DFT results

## BaGe<sub>6</sub> [Cmcm, orthorhombic]
PET-OMat-S (machine-learned potential) results
atomic volume: 25.1 Å^3/atom
observed: volume 22.73 Å³/atom (293 K, diffraction)

## ScLaSe<sub>3</sub> [P2<sub>1</sub>/m, monoclinic]
r2SCAN meta-GGA results
min. optical phonon freq. at Γ (imag. as negative): 33.47 cm⁻¹

## ordered Si<sub>0.3</sub>Ge<sub>0.7</sub> [I-4m2, tetragonal], +1.6% axial strain in the [100] direction
GFN1-xTB (tight binding) results
atomic volume: 23.7 Å^3/atom

## NbCr<sub>3</sub>CN<sub>3</sub> [P3m1, trigonal]
OFR2 results
density of electronic states g(E) within roughly 0.2 eV on either side of the Fermi level: 0.421 states/eV per atom

## C12H12I4CuN2 [P-1]
BEEF-vdW results
atomic volume: 15.5 Å^3/atom

## YTi<sub>2</sub>Ru<sub>3</sub> [P4/mmm, tetragonal]
MACE-MPA-0 (machine-learned potential) results
atomic volume: 16.3 Å^3/atom

## C18F12 [C2/c]
DFT-LDA results
direction-averaged hole mass m<sub>h</sub> (harmonic mean): 5.942 m_0

## NbIr<sub>2</sub>Co [P4/mmm, tetragonal]
HSE06 hybrid DFT results
density of electronic states g(E) within roughly 0.2 eV on either side of the Fermi level: 0.261 states/eV per atom
average Fermi velocity: 7.249 10⁵ m/s

## PbH<sub>3</sub>Cl [Cmc2<sub>1</sub>, orthorhombic]
rVV10 results
remark: without LO-TO splitting
highest Γ-point phonon frequency: 1802 cm⁻¹

## PbB<sub>2</sub>O<sub>4</sub> [Cccm, orthorhombic]
MACE-MPA-0 (machine-learned potential) results
bulk modulus: 104 GPa

## TiNbCo5Ni [Pmm2]
DFT-LDA results
magnetic moment: 0.00 Bohr magnetons per atom

## CaCd<sub>2</sub>SSe<sub>2</sub> [Imm2, orthorhombic]
HSE06 hybrid DFT results
calculated energy gap: 2.24 eV